Simulation summary

| Compound | Space group | Case | experiment | Method | Result |
|---|---|---|---|---|---|
| Mg2Cu3Sb | R-3m | - | - | DFT-PBEsol | average DOS within approximately ±0.2 eV of the Fermi level 0.268 states/eV per atom; Voigt–Reuss–Hill shear modulus 36.25 GPa; Hill-averaged Young's modulus 95.57 GPa; elastic constant C11 144.5 GPa; elastic constant C12 55.23 GPa; elastic constant C13 68.78 GPa |
| Cs3Br2Cl | Cmcm | - | - | DFT-PBEsol | mh* (harmonic average over directions) 1.734 m₀; Voigt–Reuss–Hill shear modulus 5.45 GPa; Hill-averaged Young's modulus 14.30 GPa; maximum zone-centre phonon frequency ω_max of the modelled cell 111.1 cm^-1; formation energy referenced to the P63/mmc phases of CsCl and CsBr 3.095 meV per atom; Poisson's ratio νH in the Hill approximation 0.313 |
| V5Cu | P2/m | - | - | DFT (LDA) | average DOS within approximately ±0.4 eV of the Fermi level 1.186 states/eV per atom |
| Heusler ScCo₂Sn | - | external pressure of 10 GPa | ScCo2Sn (Fm-3m) at ambient pressure: ordered moment 0.55 μB (for Co, magnetization at 5 K) | DFT (LDA) | average DOS within approximately ±0.2 eV of the Fermi level 0.534 states/eV per atom; ⟨vF⟩ 3.242 10⁵ m/s; spin polarisation in the vicinity of the Fermi level 35.41 %; highest spin moment of any atom 0.547 Bohr magnetons |